Calculated properties

With PBE, we obtain for zinc-blende AlP an atomic volume of 20.9 Å^3/atom.
With PBEsol, we obtain for Mo (+0.8% (001) biaxial strain) an atomic volume of 15.5 Å^3/atom. As measured, unstrained Mo (Im-3m) has a volume of 15.59 Å³/atom (diffraction).
With r2SCAN, we obtain for cubic NbTiMo2 in Fm-3m, no. 225 an atomic volume of 16.2 Å^3/atom.
Calculations on fluorite-type LaH2 in Fm-3m (+0.5% biaxial strain in the (001) plane) with PBEsol yield an atomic volume of 14.7 Å^3/atom. As measured, unstrained LaH2 (Fm-3m) has a volume of 15.00 Å³/atom (diffraction).
With PBEsol, we obtain for trigonal BeZnS2 in P3m1, no. 156 (-1.5% (0001) biaxial strain) an atomic volume of 16.3 Å^3/atom.
With PBEsol, we obtain for rhombohedral NaYS2 in R-3m, no. 166 an atomic volume of 22.1 Å^3/atom. Experimentally, it has a volume of 22.49 Å³/atom (302 K, diffraction).
With PBEsol, we obtain for cubic LiPt2 in Fd-3m, no. 227 an atomic volume of 16.5 Å^3/atom. In experiments on it, the volume is 18.29 Å³/atom (diffraction).
With optB86b-vdW, we obtain for trigonal Ag3Sn in P-3m1, no. 164 an atomic volume of 19.4 Å^3/atom. Experimentally, Ag3Sn (Pmmn) has a volume of 18.49 Å³/atom (diffraction).
Calculations on YCu in Pm-3m with PBE yield an atomic volume of 21.1 Å^3/atom.
Calculations on cubic ordered Ta0.5Nb0.5 in Pm-3m, no. 221 with PBE yield an atomic volume of 18.2 Å^3/atom.
Calculations on rock-salt BaSe (-0.75% (001) biaxial strain) with MS2 yield an atomic volume of 35.9 Å^3/atom. When unstrained BaSe (Fm-3m) is measured, the volume is 35.94 Å³/atom (diffraction).
With rev-vdW-DF2, we obtain for 3R-CaGe2 in R-3m, no. 166 an atomic volume of 24.4 Å^3/atom.
With PBE, we obtain for beta-AgI an atomic volume of 36.6 Å^3/atom. Experiment gives AgI (P63mc) a volume of 34.03 Å³/atom (diffraction).
With PBEsol, we obtain for ZrV2B6 in R-3m an atomic volume of 8.6 Å^3/atom.
Calculations on wurtzite ZnO in P63mc (at 12 GPa) with PET-OMat-S (machine-learned potential) yield an atomic volume of 11.5 Å^3/atom. Experimentally, ZnO (P63mc) at ambient pressure has a volume of 11.90 Å³/atom (293 K, diffraction).
With PBEsol, we obtain for hexagonal Ti2InB in P63/mmc, no. 194 an atomic volume of 15.8 Å^3/atom.
With vdW-DF-cx, we obtain for CuGaSe2 in R-3m an atomic volume of 23.4 Å^3/atom. Measurements on CuGaSe2 (I-42d) find a volume of 21.76 Å³/atom (293 K, diffraction).
With r2SCAN, we obtain for hexagonal La2O2S in P-3m1, no. 164 an atomic volume of 19.8 Å^3/atom. Experimentally, it has a volume of 19.70 Å³/atom (diffraction).
With PET-OMat-S+D3(BJ) (machine-learned potential), we obtain for rhombohedral GaAlO3 in R3m, no. 160 (-1% (0001) biaxial strain) an atomic volume of 10.4 Å^3/atom.
Calculations on cubic CsK2Sb with WC yield an atomic volume of 39.1 Å^3/atom.
With PW91, we obtain for O3-NaScO2 in R-3m (+2% biaxial strain in the (0001) plane) an atomic volume of 12.4 Å^3/atom. In experiments on unstrained NaScO2 (R-3m), the volume is 11.77 Å³/atom (diffraction).
Calculations on tetragonal ordered HgS0.5Te0.5 in P-4m2, no. 115 with PBE yield an atomic volume of 31.7 Å^3/atom.
Calculations on stishovite (SiO2) in P42/mnm, no. 136 (under 4 GPa) with non-SCC DFTB (tight binding) yield an atomic volume of 7.4 Å^3/atom. Measurements on SiO2 (P42/mnm) at ambient pressure find a volume of 7.79 Å³/atom (diffraction).
Calculations on tetragonal ordered Sc0.5Al0.5N in P-4m2, no. 115 (+2% (001) biaxial strain) with PBE yield an atomic volume of 12.8 Å^3/atom.